ZnAlAsSe (R3m), start: r²SCAN / G₀W₀@r2SCAN / smallest vertical quasi-particle gap at the G₀W₀ level with an r²SCAN reference: 2.76 eV / smallest vertical gap minus band gap by single-shot GW on r2SCAN orbitals: 0.00 eV
monoclinic Ti3Zr5Pb8O24 (Pm) / HSE / calculated band gap with SOC: 3.35 eV
GaTi3C2 MAX phase / GGA-PBEsol / calculated energy band gap: 0.00 eV
monoclinic WLaBO6 (P21), (001) slab / band alignment in G0W0 (on r2SCAN's bands) / G0W0 ionization potential of the most stable surface: 10.48 eV / electron affinity from one-shot GW: 4.16 eV
La2Ni4CuGe3 (P4mm) / r²SCAN / calculated energy band gap: 0.00 eV
rhombohedral WScN3 (R3c), Mg interstitial defect / r²SCAN / binding energy of a single interstitial Mg atom: -0.47 eV / intercalation voltage for one added Mg atom: -0.24 V / volume change on inserting one Mg atom: 14.3 Å3 / change in total magnetic moment of the cell on adding one Mg atom: 0.00 Bohr magnetons
monoclinic CrSbSe4 (C2/m) / r2SCAN+rVV10 / volume per atom: 23.9 Å³/atom
VO(AsO4) (P21/c) / r²SCAN / volume per atom: 12.2 Å³/atom [measured: volume 11.92 Å³/atom (298 K, diffraction)]
trigonal Al2LaGe2 (P-3m1) / r²SCAN / bulk modulus K: 73 GPa
tetragonal Cu3Sc (I4/mmm) / r²SCAN / bulk modulus K: 120 GPa
cubic NbInBa2O6 (Fm-3m) / r²SCAN / magnetization M: 0.00 μB per atom
monoclinic V3ScO9 (C2/c) / r²SCAN / volume per atom: 16.4 Å³/atom
cubic Dy3Sb5O12 (I-43m) / r²SCAN / bulk modulus K: 74 GPa
CaF2-type CoSi2, Ga interstitial defect / r²SCAN (remark: with one Co atom pushed out of its site) / volume change on inserting one Ga atom: 15.0 Å3
tetragonal AgRbO (I4/mmm) / r²SCAN / volume per atom: 24.4 Å³/atom [measured: volume 23.74 Å³/atom (diffraction)]
tetragonal Zn12Th (I4/mmm), (101) slab / RPBE (remark: relaxed again to a volume 8% larger than its try's) / energy of hydrogen adsorption with the revised Perdew–Burke–Ernzerhof (RPBE) functional: 0.01 eV
orthorhombic Sc5Sb2 (Cmcm), (010) slab / the study of adsorption in BEEF-vdW (on RPBE's structures) / BEEF-vdW error estimate for E_ads(O): 0.33 eV
monoclinic AlInCu2Te2Se2 (C2) / HSE / p-type Fermi surface complexity factor calculated with the HSE06 hybrid functional: 0.9 / HSE06 hole effective mass along the lightest direction: 0.29 mₑ / largest principal hole effective mass (HSE06): 0.68 mₑ / minimum vertical separation between the two highest valence bands near the VBM (HSE06): 0.08 eV / assured hole Fermi surface complexity factor (HSE06): 0.9 / assured valence-band density of states effective mass at the HSE06 level: 0.40 mₑ
monoclinic KHoC2O6 (C2/c), (001) slab / r²SCAN (remark: 4f levels left out) / ionization potential: 6.80 eV
K2(NO2)(NO3) (P1) / evGW0 / calculated energy band gap: 7.71 eV
orthorhombic HfDy3N4 (Cmmm) / r²SCAN / E_form: -2.00 eV/atom
monoclinic W2GdKO8 / r²SCAN (remark: the magnetic order is undecided) / magnetization M: 0.00 μB per atom
tetragonal ordered GaSb0.5As0.5 (I-42d) / HSE06+D3 / calculated energy band gap: 1.28 eV [measured: GaSb0.5As0.5 (alloy, F-43m): band gap 0.81 eV]
monoclinic Ho2C2Se (C2/c) / r²SCAN / density: 8.08 g/cm³ / E_compound − E_competing phases: 33 meV per atom / D(E_F): 0.26 per eV per atom